1. monoclinic ordered W$_{0.5}$Mo$_{0.5}$Te$_{0.5}$Se$_{1.5}$ (Cm), neutral interstitial O atom, periodic cell with 24 atoms: rVV10 largest host-atom relaxation distance 1.229 Å
2. monoclinic ordered Ge$_{0.5}$Si$_{0.5}$O$_2$ (001) surface (P2$_1$), 7.0 Å thick: HSE06@PBE electron affinity 4.54 eV
3. rhombohedral CrAuO$_2$ (R-3m), Zn dopant on an Au site, 25% Zn doping: DFT-PBE a 3.002 Å, c 18.64 Å, mean dopant-site bond length (CN = 2) 2.108 Å, relative change in mean atomic volume -1.539 %
4. tetragonal Zn$_3$CoMnBe$_3$ (P-4m2): vdW-DF-cx magnetic moment per atom 0.24 μ_B/atom
5. trigonal ordered AlAs$_{0.5}$P$_{0.5}$ (P3m1): DFT (LDA) a 3.911 Å, c 12.86 Å
6. rhombohedral zinc silicon nitride (11-20) surface (R3m), 7.7 Å thick: HSE06@PBE calculated minimum direct energy gap 2.500 eV
7. zinc-blende gallium nitride: DFT-PBEsol mean atomic volume 11.4 Å3/atom [lab value: GaN (P63mc): volume 11.52 Å³/atom (diffraction)]
8. LiCl (P63mc), (10-10) surface, 10.2 Å film: PBE+D3(BJ) electron affinity 1.81 eV
9. beta-gallium(II) sulfide, sheet, 3-layer-thick film: r2SCAN+D3(BJ) conduction-band effective mass 0.50 m_e
10. Co8As3P (Pm): DFT-PBEsol magnetic moment per atom 0.10 μ_B/atom
11. B2 MgLi: DFT-r2SCAN mean atomic volume 20.2 Å3/atom
12. osbornite (titanium nitride), (110) surface, 6.0 Å thick: DFT (LDA) surface energy σ 3.38 J m⁻²
13. cubic ordered Sn$_{0.625}$Si$_{0.375}$ (P-43m): DFT-r2SCAN bulk elastic modulus 57 GPa
14. trigonal ordered CuIn$_{0.5}$Ga$_{0.5}$O$_2$ (P-3m1): DFT-PBEsol formation energy -1.24 eV per atom
15. rhombohedral AlInS$_3$ (11-20) surface (R3c), 6.4 Å thick: DFT-PBE mean distance to the closest neighbouring atom 2.348 Å, film thickness t from the outermost nuclear positions 5.533 Å, minimum nearest-neighbour distance 2.237 Å
16. tetragonal Re$_3$W$_4$ (I4mm): DFT-PBEsol (remark: doubtful: it includes the strain energy of another functional's geometry) formation energy 0.11 eV per atom
17. hexagonal Sn$_2$CuAu (11-20) surface (P-6m2), 10.8 Å thick: DFT-r2SCAN surface energy σ 0.78 J m⁻²
18. tetragonal CuAu$_3$ (110) surface (P4/mmm), 6.1 Å thick: rev-vdW-DF2 work function φ 5.36 eV
19. monoclinic titanium tetrachloride (P2/c): PBE+D3(BJ) mean atomic volume 25.1 Å3/atom [lab value: TiCl4 (P21/c): volume 29.62 Å³/atom (150 K, diffraction)]
20. hexagonal MoTiS$_4$ (P-6m2), neutral interstitial S, 24-atom simulation cell, with respect to the elemental phases: MACE-MPA-0 (machine-learned potential) (remark: doubtful: it includes the strain energy of another functional's geometry) defect formation enthalpy ΔH$_f$ 2.05 eV
21. 3R-NbS2 (R3m), sheet, 4 layers: r2SCAN+rVV10 density of states within about 0.2 eV of the Fermi energy 0.904 states/eV per atom
22. rhombohedral GaYO$_3$ (R3c): DFT-PBE bulk elastic modulus 129 GPa
23. hexagonal NbHfC$_2$ (11-20) surface (P-6m2), 4.8 Å thick: DFT-PBEsol density of states within about 0.2 eV of the Fermi energy 0.679 states/eV per atom
24. cubic ordered CdSe$_{0.75}$S$_{0.25}$ (P-43m): DFT (LDA) mean atomic volume 26.7 Å3/atom